compound	symmetry	system	method	remark	result	observed
Pd2Cs4Te3Se	Cmc2_1, No. 36	Cm order with 50% unlike pairs	optPBE-vdW	-	mean electron mass 0.68 electron masses	-
PdBa2O2F2	I4/mmm, No. 139	-	optB88-vdW	doubtful: it includes the strain energy of another functional's geometry	energy of formation -2.88 eV per atom	-
Ga2Ru	Fddd, No. 70	-	HSE06	-	computed band gap 0.60 eV	optical gap 0.85 eV (298 K)
InAuO2	R-3m, No. 166	-	SevenNet-l3i5 (machine-learned potential)	-	volume 15.4 Å³ per atom	-
AlLuZnTe4	I-4, No. 82	-	BEEF-vdW	-	energy of formation -0.64 eV per atom	-
Au3Pt2	R-3m, No. 166	at 4 GPa	r²SCAN	-	volume 16.2 Å³ per atom	-
ReMoS4	Pmmn, No. 59	-	rVV10	-	energy of formation -0.68 eV per atom	-
Mo2Ta	Fd-3m, No. 227	-	RPA@r²SCAN	-	energy of formation 0.06 eV per atom	-
pyrochlore bismuth pyrostannate	-	-1% biaxial strain in the (110) plane	GGA-PBEsol	-	mean electron mass 0.38 electron masses	-
W7Hf2	P-3m1, No. 164	-2% biaxial strain in the (0001) plane	r²SCAN	-	strain normal to the (0001) plane 2.379 %	-
Ga5CoU	P4/mmm, No. 123	+1% uniaxial strain along [001]	r²SCAN	-	volume 16.8 Å³ per atom	unstrained Ga5CoU (P4/mmm): volume 17.21 Å³/atom (diffraction)
TiSe5	Cmcm	+2.4% biaxial strain in the (010) plane	LDA	-	computed band gap 0.00 eV	-
Y2CuPSe2	I-4m2, No. 119	-	GGA-PBEsol	-	energy of formation -1.01 eV per atom	-
Bi2CaO6	P-31m, No. 162	-0.5% biaxial strain in the (10-10) plane	mBJ	-	computed band gap 2.63 eV	-
rhombohedral potassium niobium oxide	-	+2% biaxial strain in the (10-10) plane, other dimensions held	GW (G0W0 from LDA)	-	computed smallest direct gap 4.895 eV	-
TiLi2Br6	P-31m, No. 162	-	MACE-MPA-0+D3(BJ) (machine-learned potential)	without LO-TO splitting	top optical phonon 315 cm⁻¹	-
SnCuPd2	P4/mmm, No. 123	-	r²SCAN	-	density of states within about 0.2 eV of the Fermi level 0.382 states/eV per atom; mean Fermi velocity 7.124 10⁵ m/s; shear modulus (Hill average) 50.08 GPa; Young's modulus (Hill average) 135.7 GPa; elastic constant C11 201.3 GPa; elastic constant C12 128.0 GPa	-
pyrite-type magnesium peroxide	-	-	TM	doubtful	hole mass (harmonic mean over directions) 3.789 m_e	-
HfTi2Pt4Sb4	Aem2	-	DD-RSH-CAM	-	computed band gap 1.13 eV	-
Sr2SiS4	Ama2, No. 40	-	HSE06	-	computed smallest direct gap 4.452 eV	Sr2SiS4 (P21/m): optical gap 4.35 eV (roughly, the onset of absorption, at an unstated temperature, by diffuse reflectance, on a powder)
Mn2W	Fd-3m, No. 227	-	r²SCAN	-	density of states within about 0.2 eV of the Fermi level 1.119 states/eV per atom	-
C6H6IAs	P2_1/m, No. 11	-	r²SCAN+D3(BJ)	-	volume 13.7 Å³ per atom	-
CuNiCo2O4	P2/m	-	r²SCAN	-	energy of formation -1.10 eV per atom	-
C9H9ClN2O2	P-1, No. 2	+2.4% biaxial strain in the (001) plane, other dimensions held	r²SCAN+D3(BJ)-ATM	doubtful	mean electron mass 2.94 electron masses	-
Bi2AlIn	Pmn2_1, No. 31	-	HSE06	-	computed band gap 0.00 eV	-
ZrNbPd2Si4	Pm	-	GGA-PBEsol	-	density 6.826 g/cm³; mean distance to the nearest neighbour 2.502 Å; lattice constant a 4.826 Å; lattice constant b 3.691 Å; lattice constant c 6.958 Å; β of the conventional cell 91.06 °	-
CdNaPS4	I-4, No. 82	-	SevenNet-0 (machine-learned potential)	-	bulk modulus 22 GPa	-
carbon dioxide	P4_2/mnm, No. 136	-	PBEsol+D3(BJ)	-	computed band gap 6.49 eV	-
Pd6Fe5Ge	Immm, No. 71	-	GGA-PBEsol	-	density of states within about 0.4 eV of the Fermi level 0.785 states/eV per atom; spin polarisation near the Fermi level -59.42 %; largest spin moment on one atom 2.948 μB	-
Al5CuIrTi	P3m1, No. 156	+3% biaxial strain in the (0001) plane	r²SCAN	-	strain normal to the (0001) plane -3.038 %	-
delafossite AgInO2	-	+1.12% shear strain between [1-100] and [11-20]	GGA-PBEsol	-	energy relative to the unstrained cell 0.282 meV/atom; shear stress 0.543 GPa	-
Co3Al2	R-3m	-	r²SCAN	-	net moment 0.69 μB per atom	-